According to PBE, Pb2ZrTiO6 (I4mm) (+2.4% uniaxial strain along [001]) has an average volume per atom of 14.3 Å³ per atom.
At the PBE level, Hf2NbSc (Pmm2, no. 25) ((001) plane strained biaxially by -2%) shows an average volume per atom of 21.1 Å³ per atom.
At the LDA level, CdLi3 (Fm-3m, no. 225) (-1.5% uniaxial strain parallel to [111]) shows an average volume per atom of 16.2 Å³ per atom.
According to PBEsol, Co3Mn (R-3m, no. 166) has an average volume per atom of 10.9 Å³ per atom.
According to PBE, CoGeSc3Si2 (Pnma, no. 62) has an average volume per atom of 16.9 Å³ per atom.
At the PBEsol level, NbO6Pb2Ti (P4/mmm, no. 123) (-3% uniaxial strain parallel to [110]) shows an average volume per atom of 12.5 Å³ per atom.
At the PET-OMat-S (machine-learned potential) level, CaWO3 (Pm-3m) shows an average volume per atom of 13.5 Å³ per atom.
At the vdW-DF-cx level, AlCu (P4/mmm, no. 123) ((001) plane strained biaxially by +1.5%) shows an average volume per atom of 13.5 Å³ per atom. As measured, unstrained AlCu (C2/m) has a volume of 14.03 Å³/atom (diffraction).
According to LDA, CaIn (Pm-3m) has an average volume per atom of 26.0 Å³ per atom.
According to PBEsol, TaVSe5 (Cmmm) has an average volume per atom of 36.2 Å³ per atom.
At the PBE level, MnP-type tungsten phosphide (Pnma, no. 62) ((001) plane strained biaxially by +1.5%) shows an average volume per atom of 15.0 Å³ per atom. Measurements on unstrained WP (Pnma) find a volume of 14.39 Å³/atom (diffraction).
At the PBEsol level, Cu3PSb (P3m1, no. 156) (P = 2 GPa) shows an average volume per atom of 15.6 Å³ per atom.
At the PBEsol level, 27R-silicon carbide (R3m, no. 160) shows an average volume per atom of 10.3 Å³ per atom. When it is measured, the volume is 10.34 Å³/atom (27-layer polytype, diffraction).
According to r²SCAN+rVV10, AsClTi (P3m1, no. 156) ((0001) plane strained biaxially by +2%) has an average volume per atom of 22.2 Å³ per atom.
According to PBE+D3(BJ), Hg2MgTe3 (P3m1, no. 156) has an average volume per atom of 34.3 Å³ per atom.
At the MACE-MPA-0 (machine-learned potential) level, MgO3Zn2 (C2/m, no. 12) (C2/m ordering, 50% unlike pairs) shows an average volume per atom of 10.0 Å³ per atom.